{"formula": "C12H16CdN2O8", "sg": "C2/m, #12", "xc": "DSH", "calculated bandgap energy [eV]": 6.80}
{"formula": "WCo4NiSi9", "sg": "R3m", "xc": "hybrid DFT (HSE06)", "calculated bandgap energy [eV]": 0.00}
{"formula": "NaCaHfNbO6", "sg": "F-43m, #216", "case": "on the lattice of NaSrHfNbO6", "xc": "DFT-PBEsol", "calculated bandgap energy [eV]": 2.48}
{"formula": "CuGe2O5", "sg": "P-1, #2", "xc": "DFT (r2SCAN)", "calculated bandgap energy [eV]": 1.20}
{"formula": "cesium selenide (CsSe3)", "sg": "P-1, #2", "xc": "r2SCANh", "calculated bandgap energy [eV]": 1.51}
{"formula": "hafnium rhodium phosphide (HfRhP)", "sg": "Pnma, #62", "case": "+3% biaxial strain in the (001) plane", "xc": "DFT (LDA)", "calculated bandgap energy [eV]": 0.00}
{"formula": "In2TeSe", "sg": "P-6m2", "xc": "r2SCAN+D3(BJ)", "calculated bandgap energy [eV]": 0.41}
{"formula": "Y-Hf-Ni compound YHf4Ni5", "sg": "P4/mmm, #123", "xc": "r2SCAN+rVV10", "calculated bandgap energy [eV]": 0.00}
{"formula": "ordered Sr0.8Ca0.2Te", "sg": "R-3m, #166", "xc": "B1WC", "calculated bandgap energy [eV]": 2.49}
{"formula": "CSe2", "sg": "P42/mnm", "case": "at 3 GPa", "xc": "GLLB-SC", "calculated bandgap energy [eV]": 2.07}
{"formula": "NdZnPO", "sg": "R-3m, #166", "xc": "DFT-PBEsol", "calculated bandgap energy [eV]": 0.00}
{"formula": "BaCa2Sn4", "sg": "Immm", "xc": "WC", "calculated bandgap energy [eV]": 0.00}
{"formula": "LiLaTe2", "sg": "R-3m", "xc": "hybrid DFT (HSE06)", "calculated bandgap energy [eV]": 1.61}
{"formula": "ordered CsZnSb0.5P0.5", "sg": "P-6m2, #187", "case": "P-6m2 order with 0% unlike pairs", "xc": "r2SCAN0", "calculated bandgap energy [eV]": 1.20}
{"formula": "Ta3Nb2WC6", "sg": "P3m1", "xc": "DFT-PBEsol", "calculated bandgap energy [eV]": 0.00}
{"formula": "Ga2Al3B3As8", "sg": "P-6m2", "xc": "rev-vdW-DF2", "calculated bandgap energy [eV]": 0.00}
{"formula": "Ti5Nb4Al", "sg": "P4/mmm", "case": "on the lattice of Ti5W4Al", "xc": "optB86b-vdW", "calculated bandgap energy [eV]": 0.00}
{"formula": "Pt5S8Se2", "sg": "P-3m1", "case": "+3% uniaxial strain along [1-100]", "xc": "sX-LDA", "calculated bandgap energy [eV]": 0.24}
{"formula": "post-perovskite CaRhO3", "xc": "DFT (r2SCAN)", "calculated bandgap energy [eV]": 0.00}
{"formula": "copper zinc scandium oxide (CuZnScO3)", "sg": "P3m1, #156", "xc": "r2SCAN+D3(BJ)", "calculated bandgap energy [eV]": 0.45}
{"formula": "Cu3AsS4", "sg": "I-42m", "measured": "band gap 1.2 eV", "xc": "DFT (r2SCAN)", "remark": "doubtful: the gap is so narrow that the bands may be crossed or inverted", "calculated bandgap energy [eV]": 0.05}
{"formula": "2H-YCuO2", "sg": "P63/mmc", "measured": "YCuO2 (phase not stated): optical gap 3.5 eV", "xc": "DFT (LDA)", "calculated bandgap energy [eV]": 2.60}
{"formula": "zinc manganese tin oxide (ZnMn2SnO6)", "sg": "R3, #146", "case": "spins alternating (0001) planes", "xc": "LC-ωPBE", "calculated bandgap energy [eV]": 7.45}
{"formula": "FeGa3 (iron trigallide)", "sg": "P42/mnm, #136", "case": "+1.5% uniaxial strain along [100]", "xc": "AM05", "calculated bandgap energy [eV]": 0.38}
{"formula": "ordered ZrS0.4Se0.8Te0.8", "sg": "P3m1, #156", "case": "on the lattice of Pt5S2Se4Te4", "xc": "HSE06+D3(BJ)", "calculated bandgap energy [eV]": 0.00}
{"formula": "AlGa3N4", "sg": "Pmm2", "measured": "AlGa3N4 (alloy, P63mc): band gap 3.95 eV (film, 106 nm, 300 K, spectroscopic ellipsometry)", "xc": "hybrid DFT (HSE06)", "calculated bandgap energy [eV]": 3.54}
{"formula": "WSSe", "sg": "P3m1, #156", "case": "P3m1 order with 33% unlike pairs", "measured": "WSSe (R3m): optical gap 1.77 eV (film, 1 layer, 295 K, micro-photoluminescence peak)", "xc": "rev-vdW-DF2", "calculated bandgap energy [eV]": 0.65}
{"formula": "CuZn7", "sg": "R-3m", "xc": "DFT (r2SCAN)", "calculated bandgap energy [eV]": 0.00}
{"formula": "Po3AsP", "sg": "P2/c, #13", "case": "+2.25% biaxial strain in the (100) plane", "xc": "HSE12s", "calculated bandgap energy [eV]": 0.00}
{"formula": "KNaPH", "sg": "P3m1, #156", "xc": "hybrid DFT (HSE06)", "calculated bandgap energy [eV]": 1.83}
{"formula": "Fe3CoN4", "sg": "P-43m", "case": "+1.5% biaxial strain in the (001) plane, other dimensions held", "xc": "DFT (r2SCAN)", "calculated bandgap energy [eV]": 0.00}
{"formula": "Tb-Y-In-Al compound TbYIn2Al4", "sg": "P4/mmm, #123", "xc": "r2SCAN+SOC", "calculated bandgap energy [eV]": 0.00}